Ca2PbO4 (Pbam): theory against experiment

Volume
- calculated, RPBE: 14.95 Å³/atom
- calculated, r2SCAN+rVV10: 13.65 Å³/atom
- calculated, MACE-MPA-0 (machine-learned potential): 14.31 Å³/atom
- calculated, PBE+D3: 14.16 Å³/atom
- calculated, PBE: 14.26 Å³/atom
- calculated, HSE06: 13.75 Å³/atom
- calculated, PBEsol: 13.72 Å³/atom
- calculated, r²SCAN: 13.8 Å³/atom
- calculated, r2SCAN+D3(BJ): 13.74 Å³/atom
- calculated, PET-OMAD-S (machine-learned potential): 13.68 Å³/atom
- calculated, SevenNet-0 (machine-learned potential): 14.31 Å³/atom
- expt.: 13.73 Å³/atom (diffraction)

Band gap
- calculated, PBEsol: 1.54 eV
- calculated, mBJ: 2.52 eV
- calculated, DD-r2SCANH with spin-orbit coupling: 3.58 eV
- calculated, r²SCAN: 1.96 eV
- calculated, PBE+D3: 1.47 eV
- calculated, r2SCAN+rVV10: 1.94 eV
- calculated, BLYP: 1.60 eV
- calculated, GW (G0W0 from r2SCAN): 3.13 eV
- calculated, SCAN: 1.82 eV
- calculated, LDA (VWN): 1.38 eV
- calculated, PBE0@PBE: 3.42 eV
- calculated, LDA: 1.50 eV
- calculated, HSE06: 2.75 eV
- calculated, PBE: 1.49 eV
- expt.: 2.94 eV (optical gap, from a Tauc plot, at an unstated temperature, by diffuse reflectance, on a powder)